Formula & Symmetry & Case & Functional & Remark & Calculated electronic band gap [eV] & lab value \\
\hline
BaNiO3 & P63mc & - & r2SCAN & - & 1.63 & - \\
Ca$_3$Y$_2$MoO$_9$ & P-3m1 & - & HSE06 & - & 3.39 & - \\
B-Nb$_2$O$_5$ & C2/c & - & evGW0@r²SCAN & - & 4.19 & Nb2O5 (phase not stated): band gap = 3.4 eV (n-type) \\
La2Si2O7 & C2/m & - & PBEsol & - & 4.57 & - \\
CoPd$_4$In$_5$ & P4/mmm & - & MS-B86bl & - & 0.00 & - \\
TiNbV$_2$N$_4$ & P4/mmm & - & HLE17 & - & 0.00 & - \\
SrZn$_2$Sn$_2$ & P2$_1$/m & - & OFR2 & - & 0.00 & - \\
MgCd$_3$S$_2$TeSe & Pm & - & HSEsol & - & 1.42 & - \\
Ag$_2$GeS$_2$Te & Imm2 & shear strain of +4.5% between the [001] and [100] directions & HSE06 & - & 1.07 & - \\
Hf$_2$Co & I4/mcm & - & HSE12+SOC & - & 0.00 & Hf2Co (E9_3, Fd-3m): band gap = 0 eV (a metal, no gap) \\
POFCl$_2$ & P2$_1$/c & - & HSE06+D3(BJ) & - & 7.00 & - \\
La2Cu2O5 & Pbam & +1.6% biaxial strain in the (100) plane & HSE06 & - & 0.00 & - \\
In$_2$SeS & P-6m2 & under biaxial strain of -1% in the (0001) plane & rev-vdW-DF2 & - & 0.58 & - \\
Ga3AlPAs3 & Pmm2 & -1.5% uniaxial strain along [100] & SCAN & - & 1.26 & - \\
cubic AlAs & - & under biaxial strain of -1% in the (001) plane & HSE06@PBE & - & 2.01 & unstrained AlAs (F-43m): band gap = 2.16 eV \\
Nb4TiC3 & P63/mmc & at 16 GPa & vdW-DF2 & - & 0.00 & - \\
InGa$_2$P$_2$Sb & Imm2 & - & PBEsol & - & 0.00 & - \\
MgMoF$_6$ & P-31c & under biaxial strain of -1.6% in the (0001) plane & HSE12s & - & 2.78 & - \\
Mn$_2$Hg$_5$Ga & Pbam & - & HSE06 & not the ground state & 0.00 & - \\
Cd$_2$LaPt & Cmcm & - & PBEsol & - & 0.00 & - \\
Pt5InGe & P4/mmm & - & r²SCAN-L & - & 0.00 & - \\
CoPtNiSi3 & Pmm2 & -3.6% uniaxial strain along [100] & HSE06 & - & 0.00 & - \\
powellite (CaMoO$_4$) & - & external pressure of 8 GPa & HSE06 & - & 5.00 & CaMoO4 (I41/a) at ambient pressure: band gap = 3.87 eV (powder, optical band gap) \\
4Hc-TaSe$_2$ & - & - & HSEsol & - & 0.00 & TaSe2 (P63/mmc): band gap = 0 eV (a metal, no gap) \\